DFT results

At the PBE+D3(BJ) level, trigonal AuSb2GaSe5 (P3m1) shows a ΔH_f of -0.2 eV/atom.

At the PBE0@PBE level, monoclinic Sn2Ge3S2Te3 (Cm) (-0.8% [010] uniaxial strain) shows a theoretical E_gap of 1.3 eV.

At the DFT (r2SCAN) level, Mo3Cr3Si2 (R32) shows a ΔH_f of -0.2 eV/atom.

At the rev-vdW-DF2 level, 2H-MoTe2 (P6_3/mmc) (under biaxial strain of -0.75% in the (0001) plane) shows a total energy per atom referenced to zero strain of 1.440 meV per atom and an average in-plane normal stress (+ tensile, − compressive) of -1.155 GPa.

According to rVV10, Pb2SSe (P4/nmm) has a theoretical direct band gap of 0.360 eV. Measurements on PbS0.5Se0.5 (alloy, Fm-3m) find a band gap of 0.33 eV (300 K).

At the RPBE level, rhombohedral chromium iron oxide (CrFeO3) (R-3) (remark: doubtful: it includes the strain energy of another functional's geometry) shows a ΔH_f of -1.6 eV/atom.

At the vdW-DF-cx level, InGa2SbBi2 (P3m1) shows a mean atomic volume of 34 A^3/atom.

At the DFT (PBE) level, cubic Y2O3 (under biaxial strain of -1.5% in the (001) plane) shows a mass density of 5.033 g cm⁻³, a mean nearest-neighbour distance of 2.248 Å, a smallest first-neighbour distance of oxygen of 2.241 Å, a longest center-to-vertex distance in the O coordination polyhedron of 2.343 Å and a strain along the (001) plane normal of 1.446 %. When unstrained Y2O3 (Ia-3) is measured, the density is 5.01 g/cm³ (298 K).

According to PET-OMat-S (machine-learned potential), FeB-type TiSi (under uniaxial strain of +1% in the [010] direction, other dimensions fixed) (remark: without LO-TO splitting) has a highest Γ-point phonon frequency of 430 cm^-1.

According to DFT (r2SCAN), monoclinic hafnium zirconium titanium nitride (HfZrTi2N4) (Cm) (+1.5% [010] uniaxial strain) has a theoretical E_gap of 0.0 eV.

According to DFT (r2SCAN), monoclinic Ge3Si3N8 (Pm) (under biaxial strain of +0.75% in the (001) plane) has a mean atomic volume of 11 A^3/atom.

According to DFT (r2SCAN), CuZn (R-3m) (+2.25% biaxial strain in the (0001) plane, other dimensions held) has an electronic DOS in a window of about ±0.2 eV centered on the Fermi energy of 0.266 states/eV per atom.

At the DFT (PBEsol) level, tetragonal barium lead hafnium oxide (BaPbHf2O6) (P4/mmm) (under biaxial strain of +0.75% in the (110) plane) shows a strain along the (110) plane normal of -0.545 %.

According to DFT (PBEsol), trigonal MgZnSSe (P3m1) (+2.4% biaxial (0001) strain at constant perpendicular cell length) has a mean nearest-neighbour distance of 2.417 Å, a smallest first-neighbour distance of selenium of 2.498 Å and a longest center-to-vertex distance in the Se coordination polyhedron of 2.627 Å.

According to DFT (r2SCAN), a 2D form of tantalum telluride (TaTe2) (biaxial in-plane strain ε = +3%) has an electronic DOS in a window of about ±0.2 eV centered on the Fermi energy of 0.894 states/eV per atom, a total energy per atom referenced to zero strain of 22.13 meV per atom and a mean in-plane stress (σ_xx + σ_yy)/2 (negative in compression) of 2.833 N/m.

According to DFT (r2SCAN), CaPbTi2O5Se (Amm2) has a mean atomic volume of 16 A^3/atom.

According to PET-MAD-S 1.6 (machine-learned potential), monoclinic Cd6Se5Te (Cm) (under biaxial strain of -1.6% in the (100) plane) has a total energy per atom referenced to zero strain of 3.038 meV per atom and an average in-plane normal stress (+ tensile, − compressive) of -1.031 GPa.

According to LAK, tetragonal yttrium silver telluride (YAgTe2) (P-42_1m) (remark: doubtful: it includes the strain energy of another functional's geometry) has a ΔH_f of -1.0 eV/atom.

At the rigid-ion Morse (force field) level, orthorhombic CaTiO3 (Pnma) (-1% biaxial strain in the (001) plane) shows a mean atomic volume of 11 A^3/atom. In experiments on unstrained CaTiO3 (Pnma), the volume is 11.18 Å³/atom (diffraction).

According to r2SCAN+D3(BJ), orthorhombic AlPS4 (I222) (remark: without LO-TO splitting) has a highest Γ-point phonon frequency of 592 cm^-1.

At the DFT (LDA) level, a sheet of WSSe shows a theoretical direct band gap of 1.888 eV.

At the DFT (PBE) level, BiSbO2Te2 (Cmmm) (at 1.5 GPa) shows a unit-cell parameter a of 7.324 Å, a lattice constant b of 11.90 Å, a cell length c of 3.306 Å, a mass density of 7.125 g cm⁻³, a mean nearest-neighbour distance of 2.461 Å and a smallest first-neighbour distance of oxygen of 2.148 Å.

At the MS2 level, α-cristobalite SiO2 (P4_12_12) shows a theoretical E_gap of 6.0 eV. In the lab, SiO2 (quartz, P3121) shows a band gap of 9.0 eV (approximate).

According to DFT (LDA), trigonal Cu2PbGeO4 (P-3m1) (under 4 GPa pressure) has a mean atomic volume of 13 A^3/atom.

According to optB88-vdW, rhombohedral InLiH2F2 (R3m) (under 6 GPa pressure) has a theoretical E_gap of 2.2 eV.

According to DFT (LDA), a 2D form of iron cobalt oxide (FeCoO4) (remark: doubtful) has a spin polarization ratio near the Fermi energy of -67.23 %.

According to MACE-MPA-0 (machine-learned potential), orthorhombic Ir-Cu-Al compound IrCu4Al7 (Pmmm) has a bulk modulus B of 110 GPa.

At the DFT (PBEsol) level, WSiO4 (F-43m) (at 1.5 GPa) (remark: doubtful) shows a unit-cell parameter a of 8.049 Å and a mean distance between the tungsten site and the 4 closest atoms of 1.874 Å.

According to DFT (PBEsol), cubic lithium gallium fluoride (LiGaF4) (P-43m) (remark: doubtful) has a reciprocal of the direction-averaged inverse hole effective mass of 2.485 mₑ.

At the r2SCANh level, tetragonal lithium iron fluoride (LiFeF4) (I4_1/amd) (remark: not the ground state) shows a largest local spin magnetic moment μ_spin of 4.332 Bohr magnetons.

At the PW91 level, cubic ZnSe shows a mean atomic volume of 23 A^3/atom. When it is measured, the volume is 22.55 Å³/atom (diffraction).

According to DFT (PBEsol), orthorhombic cadmium mercury selenide (CdHg2Se3) (Imm2) has a ΔH_f of -0.3 eV/atom.